At the LDA level, polar orthorhombic (Pca21) Hf0.75Zr0.25O2 with Sr on 6.25% of the cation sites and compensating vacancies on 3.12% of the O sites (stress-free, one quasi-random Hf23Zr7Sr2O62 cell) (remark: not checked against measurements) shows an a lattice parameter of 5.213 angstrom, a b lattice parameter of 4.990 angstrom and a unit-cell dimension along the c axis of 5.054 angstrom.
At the RPBE level, TaB in Cmcm shows a unit-cell parameter a of 3.3084 angstrom, a b lattice parameter of 8.7592 angstrom and a length of lattice vector c of 3.1794 angstrom. Measurements on TaB (Cmcm) find a = 3.275, b = 8.66, c = 3.153 Å (on the paper's own axes).
At the HSE level, AlN (wurtzite), Zn content 4.17% and Sn content 4.17% of cation sites (stress-free, Al44Zn2Sn2N48 SQS supercell, one configuration) (remark: not checked against measurements) shows an a lattice parameter of 3.126 angstrom and a unit-cell dimension along the c axis of 5.010 angstrom.
At the r2SCAN+rVV10 level, rock salt Al0.83Sc0.17N with Y on 12.5% of the cation sites (stress-free, one quasi-random Al34Sc8Y6N48 cell) (remark: not checked against measurements) shows an a lattice parameter of 4.270 angstrom.
At the LDA level, layered hexagonal phase of ZnO with a calcium cation fraction of 33.3%, constrained to stay flat (stress-free, Zn32Ca16O48 SQS supercell, one configuration) (remark: not checked against measurements) shows an a lattice parameter of 3.535 angstrom and a unit-cell dimension along the c axis of 4.530 angstrom.
At the r2SCAN+rVV10 level, B1-phase Al0.67Sc0.33N with Gd occupying 2.08% of cation sites (stress-free, Al31Sc16GdN48 SQS supercell, one configuration) (remark: not checked against measurements) shows an a lattice parameter of 4.240 angstrom.
At the r2SCAN+rVV10 level, wurtzite GaN with Gd on 16.7% of the cation sites ((0001) film at +2% biaxial strain, one quasi-random Ga40Gd8N48 cell) (remark: not checked against measurements) shows an a lattice parameter of 3.356 angstrom and a unit-cell dimension along the c axis of 5.186 angstrom.
According to GGA-PBEsol, Cs in Fm-3m has a unit-cell parameter a of 7.584 angstrom.
At the r2SCAN+rVV10 level, sphalerite-type GaN with Mg and Ta occupying 33.3% and 16.7% of the cation sublattice, respectively (stress-free, Ga24Mg16Ta8N48 SQS supercell, one configuration) (remark: not checked against measurements) shows an a lattice parameter of 4.618 angstrom.
At the LDA level, wurtzite AlN with Lu on 8.33% of the cation sites ((0001) film at +1% biaxial strain, one quasi-random Al44Lu4N48 cell) (remark: not checked against measurements) shows an a lattice parameter of 3.171 angstrom and a unit-cell dimension along the c axis of 4.935 angstrom.
According to r2SCAN+rVV10, RP-phase Ca3Hf2O7 ((001) film at 0% biaxial strain, space group Cmc21, the ideal Ruddlesden-Popper cell's axes a ≤ b) (remark: not checked against measurements) has a unit cell parameter a of 4.003 angstrom, a b-axis lattice constant of 4.003 angstrom, a length of lattice vector c of 19.742 angstrom, a V/Z of 158.17 Å3 and a ⟨B–X–B⟩ angle (B = octahedral cation, X = bridging anion) of 147.3 °.
At the r2SCAN+rVV10 level, B1-phase Al0.67Sc0.33N with In occupying 8.33% of cation sites (stress-free, Al28Sc16In4N48 SQS supercell, one configuration) (remark: not checked against measurements) shows an a lattice parameter of 4.269 angstrom.